DFT results

r2SCAN+rVV10 predicts that HgWSe₂ (P6̄m2) has a calculated direct gap E_g^dir of 0.90 eV and a calculated E_gap with SO coupling of 0.69 eV.
DFT (r2SCAN) predicts that CsMgH₃ (Pnma) has a magnetic moment of 0.00 μB/atom.
DFT (r2SCAN) gives RhAlSi₆ (R3̄) a formation energy of -0.15 eV/atom.
r2SCAN+U gives NiWO4 (P2/c) a bulk modulus of 175 GPa. As measured, it has a bulk modulus of 137 GPa (monoclinic wolframite, powder, high-pressure synchrotron XRD).
Boltzmann equation in PET-MAD, on a structure that the potential relaxed and DFT didn't gives K3CuO4 (P2/c) (temperature: 300) a relative coherence contribution to the lattice thermal conductivity at 300 K (BTE, machine-learned potential) of 23.37 %, a Γ_4ph/Γ_total of heat-carrying modes (300 K, BTE, ML potential) of 14.2 %, a phonon mean-free-path at a normalised accumulated thermal conductivity of 0.5 at 300 K (Peierls–Boltzmann equation, ML interatomic potential) of 10.3 nm, a 300 K lattice thermal conductivity (LTC) along a from the Peierls–Boltzmann equation using a machine-learned potential of 1.68 W/m-K, a κ_lat along the b axis at 300 K from the phonon Boltzmann equation with a machine-learned potential of 1.22 W/m-K and a c-axis phonon thermal conductivity κ_ph at T = 300 K (Boltzmann transport equation, MLFF) of 1.22 W/m-K.
DFT (r2SCAN) gives Ba2Nb5V3O12 (Cmmm) a Fermi velocity (RMS average) of 4.26 10⁵ m/s, an ω_p (E ∥ a) of 2.96 eV, a b-axis plasma frequency of 2.92 eV and a plasma frequency for light polarized along c of 2.31 eV.
r2SCAN+D4 predicts that GeSi₂Sb (R3̄m) has an average volume per atom of 24.9 Å^3/atom.
isotropic Eliashberg theory in r2SCAN predicts that LaMg₄Pd (Pmma) has an isotropic Eliashberg T_c of 0.6 K.
DFT (r2SCAN) gives Ta₃WN₄(112̄0) (P6̄m2) a workfunction of 4.75 eV.
Meep, on r2SCAN with the gap of HSE06 predicts that Hg2ZnTe3 (Imm2) has an ER of the wire-grid polarizer (WGP) at 248 nm of 40.0 dB and a transmission of the wire grid at 248 nm of 43 %.
r2SCAN+rVV10 gives Li2Cd3Te4 (P-43m) a formation energy of -0.72 eV/atom.
r2SCAN+rVV10 gives NH₄Na₂Tl₃Be₂InAlF₁₄ (P1) a calculated bandgap energy of 3.86 eV.
r2SCANh, of the electrons alone, at long wavelengths predicts that Sb₂SiO₅ (Cmc2₁) has a Δn of 0.127 and a refractive index n of 2.011.
DFT (PBEsol) gives Zr₃Mo₃GeC₅ (R3m) an average volume per atom of 12.2 Å^3/atom.
PBEsol+U predicts that inverse trirutile Cr2WO6 (P42/mnm) has a static ε_r of 17.8.
DFT (LDA) gives the (11-22) surface of Sc2WOs3 (P63/mmc) a workfunction of 4.42 eV.